Simulation summary

[DFT-PBEsol] Pb5SSe2Te2 (R3m), +2.4% biaxial strain in the (0001) plane: cell parameter a = 4.487 Å, unit cell dimension c = 52.18 Å, crystal density = 8.109 g cm⁻³, average nearest-neighbour interatomic distance = 3.086 Å, shortest center-to-vertex distance in the Se coordination polyhedron = 3.077 Å, distance from selenium to the furthest atom in its first coordination sphere = 3.093 Å
[DFT-PBEsol] LaYTa2O8 (C2): cell parameter a = 7.056 Å, b = 11.13 Å, unit cell dimension c = 5.085 Å, crystal density = 7.759 g cm⁻³, average nearest-neighbour interatomic distance = 1.974 Å, β (conventional cell) = 129.7 °
[DFT-PBE] orthorhombic perovskite KNbO₃: cell parameter a = 3.983 Å, b = 5.789 Å, unit cell dimension c = 5.823 Å, crystal density = 4.452 g cm⁻³, average nearest-neighbour interatomic distance = 2.077 Å, shortest center-to-vertex distance in the K coordination polyhedron = 2.762 Å [measured: a = 4.007 Å (perovskite, on the paper's own axes), density 4630 kg/m³ (single crystal)]
[DFT-PBE] tetragonal ordered CoGa₀.₅Al₀.₅ (#123): cell parameter a = 2.869 Å, unit cell dimension c = 5.718 Å, crystal density = 7.569 g cm⁻³, average nearest-neighbour interatomic distance = 2.481 Å, shortest center-to-vertex distance in the Co coordination polyhedron = 2.479 Å, distance from cobalt to the furthest atom in its first coordination sphere = 2.484 Å
[PBE+D3(BJ)] rhombohedral CuInI₄ (#166), (0001) in-plane biaxial strain of +1.5%: cell parameter a = 4.148 Å, unit cell dimension c = 77.46 Å, crystal density = 5.922 g cm⁻³, average nearest-neighbour interatomic distance = 2.946 Å, shortest center-to-vertex distance in the In coordination polyhedron = 3.067 Å, distance from indium to the furthest atom in its first coordination sphere = 3.070 Å
[rev-vdW-DF2] monoclinic FeNiCl₄ (#12), under uniaxial strain of +0.8% in the [010] direction: cell parameter a = 11.61 Å, b = 3.497 Å, unit cell dimension c = 6.043 Å, crystal density = 3.526 g cm⁻³, average nearest-neighbour interatomic distance = 2.406 Å, shortest center-to-vertex distance in the Cl coordination polyhedron = 2.400 Å
[DFT-PBEsol] tetragonal Ga₂AlP₃ (#119), (110) in-plane biaxial strain of +1%: cell parameter a = 3.856 Å, unit cell dimension c = 16.49 Å, crystal density = 3.514 g cm⁻³, average nearest-neighbour interatomic distance = 2.366 Å, shortest center-to-vertex distance in the P coordination polyhedron = 2.364 Å, distance from phosphorus to the furthest atom in its first coordination sphere = 2.371 Å
[DFT-PBEsol] rhombohedral perovskite LaGaO₃, (0001) in-plane biaxial strain of -1.5%: cell parameter a = 5.443 Å, unit cell dimension c = 13.42 Å, crystal density = 7.427 g cm⁻³, average nearest-neighbour interatomic distance = 2.043 Å, shortest center-to-vertex distance in the Ga coordination polyhedron = 1.958 Å, distance from gallium to the furthest atom in its first coordination sphere = 1.958 Å [measured: unstrained LaGaO3 (R-3c): a = 5.543, c = 13.433 Å (diffraction); unstrained LaGaO3 (perovskite, Pnma): density 7.208 g/cm³ (from unit-cell volume)]
[DFT-PBEsol] C15 ScAl₂ (#227), 9 GPa: cell parameter a = 7.326 Å, crystal density = 3.342 g cm⁻³, average nearest-neighbour interatomic distance = 2.739 Å, shortest center-to-vertex distance in the Al coordination polyhedron = 2.590 Å, distance from aluminum to the furthest atom in its first coordination sphere = 2.590 Å, ΔV/V0 = -7.912 % [measured: ScAl2 (Fd-3m) at ambient pressure: density 3.017 g/cm³ (X-ray density); ScAl2 (MgCu2 type, Fd-3m) at ambient pressure: a = 7.579 Å]
[DFT (LDA)] orthorhombic MgGeN2 (Pna21), +3% biaxial strain in the (100) plane: cell parameter a = 5.339 Å, b = 6.759 Å, unit cell dimension c = 5.287 Å, crystal density = 4.350 g cm⁻³, average nearest-neighbour interatomic distance = 1.918 Å, shortest center-to-vertex distance in the N coordination polyhedron = 1.863 Å [measured: MgGeN2 (wurtzite-derived orthorhombic, Pna21): a = 5.494, b = 6.611, c = 5.166 Å (powder, on the paper's own axes); unstrained MgGeN2 (Pna21): density 4.41 g/cm³ (X-ray density, X-ray powder diffraction)]
[DFT-PBE] orthorhombic WPdSi (#62): cell parameter a = 6.517 Å, b = 3.641 Å, unit cell dimension c = 7.463 Å, crystal density = 11.94 g cm⁻³, average nearest-neighbour interatomic distance = 2.447 Å
[DFT-PBE] cubic PbNdZnTaO₆ (#216), 5 GPa: cell parameter a = 7.983 Å, crystal density = 9.056 g cm⁻³, average nearest-neighbour interatomic distance = 2.144 Å, shortest center-to-vertex distance in the O coordination polyhedron = 1.968 Å, distance from oxygen to the furthest atom in its first coordination sphere = 2.024 Å, ΔV/V0 = -3.058 %